Ti2La3N3O4 (I-4m2), under an applied pressure of 8 GPa by DFT-PBEsol => computed VBM–CBM gap 0.9 eV
8H-SiC (P63mc), +1.5% uniaxial strain along [11-20] by hybrid DFT (HSE06) => computed VBM–CBM gap 2.5 eV; vs observed: unstrained SiC (8H, P63mc): band gap = 2.86 eV (indirect, exciton gap)
MoWO5 (I4mm) by DFT-PBE => ρ 4.777 g/cc, average nearest-neighbour interatomic distance 1.875 Å, a-axis length 5.255 Å, unit cell dimension c 9.058 Å, average nearest-neighbor distance at the 5-coordinate Mo site 1.902 Å
MoSeTe, nanosheet, strained -2.4% along both in-plane axes by MACE-MPA-0 (machine-learned potential) => lowest zone-center optical phonon frequency (negative if imaginary) 131.9 1/cm
CrCuNI (R3m) by DFT (LDA) (remark: not the ground state) => DOS near E_F (about ±0.2 eV) 0.573 states/eV per atom, ⟨v_F⟩ 2.412 10⁵ m/s, spin polarization near the Fermi level 55.54 %, highest spin moment of any atom 2.737 μB
WMo3S8 (Imm2), -1% biaxial strain in the (010) plane by optB88-vdW => computed E_g^dir 1.510 eV
CrKRbF6 (P63mc) by PBE+U => volume per atom 17 Å3/atom
MnBaGe3O9 (P-6c2) by PBE+U => ΔH_f -2.3 eV atom⁻¹
SmV4P2 (P42/mnm) by DFT-PBE => ΔH_f -0.7 eV atom⁻¹
ordered Sn0.25Si0.25Ge0.5 (P3m1) by PET-OMAD-S (machine-learned potential) (remark: without LO-TO splitting) => top zone-centre optical mode 351 1/cm
Li2VNbS6 (R-3) by SevenNet-l3i5 (machine-learned potential) => lowest zone-center optical phonon frequency (negative if imaginary) -167.9 1/cm
Cs2Se3 (Cmc21) by GLLB-SC => computed E_g^dir 1.984 eV
ordered AlIn0.5Ga0.5O3 (P-6m2) by DFT-PBEsol => volume per atom 11 Å3/atom
In2Ti4NO (P-3m1) by DFT-PBEsol => electronic density of states at the Fermi level N(E_F) 0.712 states/eV per atom
geikielite (TiMgO3) by PET-MAD-S 1.6 (machine-learned potential) (remark: without LO-TO splitting) => top zone-centre optical mode 694 1/cm; vs observed: highest zone-centre phonon = 714 cm⁻¹ (powder, 293 K, Raman spectroscopy)
B2 MgAu (Pm-3m) by DFT (r2SCAN) => volume per atom 17 Å3/atom; vs observed: volume = 17.31 Å³/atom (diffraction)
ordered GaP0.2As0.4Sb0.4 (R3m) by DFT-PBE => volume per atom 26 Å3/atom
TaSiCSn (Pmm2), at 10 GPa by DFT-PBEsol => volume per atom 16 Å3/atom
HgTiPt2 (Fm-3m) by DFT-PBEsol => ΔH_f -0.5 eV atom⁻¹
TaYO4 (P-4m2) by HSE06@PBE => computed VBM–CBM gap 4.4 eV; vs observed: TaYO4 (phase not stated): optical gap = 5.0 eV (luminescence excitation spectrum)
β-Ga2O3 (C2/m) by DFT-PBE => computed VBM–CBM gap 2.3 eV; vs observed: band gap = 4.8 eV
La4Y2O9 (C2/m), -2.25% biaxial strain in the (001) plane by DFT-PBEsol => volume per atom 15 Å3/atom
rutile VO2 (P42/mnm) by DFT (r2SCAN) => DOS near E_F (about ±0.2 eV) 0.435 states/eV per atom, spin polarization near the Fermi level 100 %, highest spin moment of any atom 0.879 μB
TiPbBa2O6 (P4/mmm), under an applied pressure of 8 GPa by DFT (LDA) => computed VBM–CBM gap 1.0 eV